{"formula": "Au4Nb", "sg": "I4/m", "case": "(110) surface, 4.5-Å-thick slab", "xc": "r2SCAN", "mean nearest-neighbor separation [angstrom]": 2.757, "slab thickness between the outermost nuclei [angstrom]": 3.386, "separation of the closest pair of atoms [angstrom]": 2.742}
{"formula": "A15 Nb3Sn", "sg": "Pm-3n", "case": "Pd substituting for Sn, 1 in 8", "xc": "r2SCAN+SOC", "D(E) averaged from about 0.4 eV below to about 0.4 eV above EF [states/eV per atom]": 1.054}
{"formula": "As2Ga3InSb2", "sg": "Cm", "xc": "PBEsol", "formation energy per atom [eV/atom]": -0.17}
{"formula": "BNbO4", "sg": "F-43m", "case": "P substitutional on O (P_O), sublattice concentration 1/16", "xc": "HSE06", "remark": "doubtful: it includes the strain energy of another functional's geometry", "substitution energy [eV]": 6.19}
{"formula": "AuBrCa2O2", "sg": "R-3m", "case": "(11-20) surface, 3.8-Å-thick slab", "xc": "MACE-MPA-0 (machine-learned potential)", "surface energy σ [J/m2]": 0.62}
{"formula": "Hf4ZrRh", "sg": "P4/mmm", "xc": "PET-OMat-S (machine-learned potential)", "V/N [Å³ per atom]": 20.8}
{"formula": "Sc3Pt2Au", "sg": "P4/mmm", "case": "neutral Pt vacancy, 24-atom cell, from the pure elements", "xc": "OFR2", "remark": "doubtful: it includes the strain energy of another functional's geometry", "energy of formation [eV]": 2.62}
{"formula": "Pd12V", "sg": "Im-3", "case": "Au substitutional on Pd (Au_Pd), sublattice concentration 1/24", "xc": "HSE06", "D(E) averaged from about 0.4 eV below to about 0.4 eV above EF [states/eV per atom]": 0.776}
{"formula": "CGaMo2", "case": "(10-10)-oriented film, about 8 Å thick, with tin in place of the outermost gallium", "xc": "HISS", "work function Φ [eV]": 4.36}
{"formula": "Mn3Fe6Pt2Pd", "sg": "Pmm2", "xc": "r2SCAN", "remark": "doubtful: the cells may differ in a second way, such as a distortion that only some of them made, so their differences needn't come from the stated change", "lattice parameter along the a axis [angstrom]": 4.127, "lattice parameter b [angstrom]": 4.165, "lattice constant c [angstrom]": 9.522}
{"formula": "ZrSnSSe3", "sg": "Pm", "xc": "HSE06+D3", "calculated band gap [eV]": 1.33}
{"formula": "Cd3MgS6Zn2", "sg": "P31m", "case": "(10-10) surface, 6.0-Å-thick slab", "xc": "HSE06", "CBM depth below vacuum [eV]": 3.42}
{"formula": "Mo5Se9Te", "sg": "Cm", "xc": "HSE06+D3(BJ)", "calculated band gap [eV]": 1.35, "measured": "MoSe1.8Te0.2 (alloy, P63/mmc): optical gap = 1.49 eV (1 layer, photoluminescence peak)"}
{"formula": "In5N4P", "sg": "R3m", "case": "(11-20) surface, 3.6-Å-thick slab", "xc": "LDA", "surface energy σ [J/m2]": 0.99}
{"formula": "Pd4Sb4Zr3", "sg": "P1", "case": "neutral missing Zr atom (V_Zr) (11-fold site), supercell of 33 atoms", "xc": "HSE06", "D(E) averaged from about 0.4 eV below to about 0.4 eV above EF [states/eV per atom]": 0.328}
{"formula": "YScPt2", "sg": "Fm-3m", "case": "(110) surface, 9.5 Å film", "xc": "LDA", "work function Φ [eV]": 3.54}
{"formula": "I6Li2Pd", "sg": "P-31m", "case": "2D form, 1 ML", "xc": "rev-vdW-DF2", "CBM depth below vacuum [eV]": 5.42}
{"formula": "OPb2Ti5V", "sg": "Cm", "xc": "PBEsol", "V/N [Å³ per atom]": 15.8}
{"formula": "AsCuPd5", "sg": "P4/mmm", "case": "neutral missing Pd atom (V_Pd) (11-fold site), 28 atoms per supercell, pure elements as reference", "xc": "PBEsol", "energy of formation [eV]": 1.20}
{"formula": "Au7Pd3", "sg": "C2/m", "xc": "r2SCAN", "lattice parameter along the a axis [angstrom]": 14.58, "lattice parameter b [angstrom]": 4.080, "lattice constant c [angstrom]": 5.732, "conventional unit-cell parameter β [deg]": 102.0}
{"formula": "Ti3Rh4In", "sg": "C2/m", "xc": "PET-OMAD-S (machine-learned potential)", "V/N [Å³ per atom]": 15.0}
{"formula": "Ni4YZn8", "sg": "C2/m", "xc": "rMS-RPBEl", "D(E) averaged from about 0.4 eV below to about 0.4 eV above EF [states/eV per atom]": 0.502}
{"formula": "AsHgSbSr2", "sg": "Cmc21", "case": "(110) surface, 8.8-Å-thick slab", "xc": "SCAN", "ionization potential (IP) [eV]": 2.95}
{"formula": "BaPt2Zn2", "sg": "I4/mmm", "case": "(100) surface, 10.8 Å film", "xc": "AM05", "remark": "doubtful: it includes the strain energy of another functional's geometry", "surface energy σ [J/m2]": 1.17}